DFT results

GaS (C2/m) | r²SCAN+rVV10 shifted to the HSE06 gap | static index of refraction (electronic only): 2.50 | electronic contribution to the dielectric constant: 6.26 | refractive index at 589 nm: 2.65 | long-wavelength Δn: 0.086 | 589 nm birefringence: 0.086 | Abbe value: 13; vs lab value: GaS (P63/mmc): refractive index = 2.715 (at 633 nm); GaS (hexagonal, P63/mmc): electronic permittivity = 6.7 (in the basal plane)
Sc2CoCu (P4/mmm) | r²SCAN | unscreened intraband plasma energy: 5.26 eV | smallest principal Drude plasma energy ħω_p: 5.14 eV | lowest bulk plasmon energy: 13.38 eV | localised surface plasmon Q factor (−ε1/ε2) for 633 nm light: 0.00 | αs (opaque sample): 46 % | light transmittance τv of a 10 nm layer: 35 %
Fr2VAs2 (Ibam) | r²SCAN+rVV10 | NN V–As separation: 2.42 Å | NN Fr–As separation: 3.63 Å
CaAl4Si2O11 (Cc) | r²SCAN shifted to the HSE06 gap | static index of refraction (electronic only): 1.74 | electronic contribution to the dielectric constant: 3.02 | refractive index at 589 nm: 1.75 | long-wavelength Δn: 0.022 | 589 nm birefringence: 0.022 | Abbe value: 81
YHgPb2 (P4/mmm) | r²SCAN | hyperbolic bandwidth: 0.00 eV | average imaginary part of the interband relative permittivity (800–2500 nm): 37
Nb2Fe3Ni (P6_3/mmc) | r²SCAN | first-neighbor distance r(Fe–Fe): 2.37 Å | NN Fe–Ni separation: 2.44 Å | NN Nb–Ni separation: 2.81 Å
AlPO4 (P-1) | r²SCAN | Bader volume averaged over Al sites: 3.5 Å³ | Bader volume averaged over P sites: 2.7 Å³ | Bader volume averaged over O sites: 18.6 Å³
RuSi (P2_1/c) | r²SCAN | bulk elastic modulus: 212 GPa
Ag5InGa2 (Immm) | r²SCAN | N(EF): 0.29 per eV per atom
L12 TiAl3 | r²SCAN (remark: metallic, and in good metals electrons carry most of the heat) | electronic contribution to the thermal conductivity at 300 K (Wiedemann–Franz law): 68 W/m·K | ratio of bulk modulus to shear modulus: 1.47 | longitudinal wave speed cL: 8.00 km/s | transverse speed of sound: 4.77 km/s | average sound speed v_avg: 5.28 km/s | θ_Debye: 631 K | minimal lattice thermal conductivity (k_min): 1.6 W/m·K; vs lab value: TiAl3 (I4/mmm): Debye temperature = 681 K (single crystal, 295 K, from elastic constants, ultrasonic velocities)
Ca3Fe2Ni4 (C2/m) | r²SCAN | mean atomic volume: 18.1 Å³/atom
Mn3CoNi12 (P4/mmm) | r²SCAN | N(EF): 0.63 per eV per atom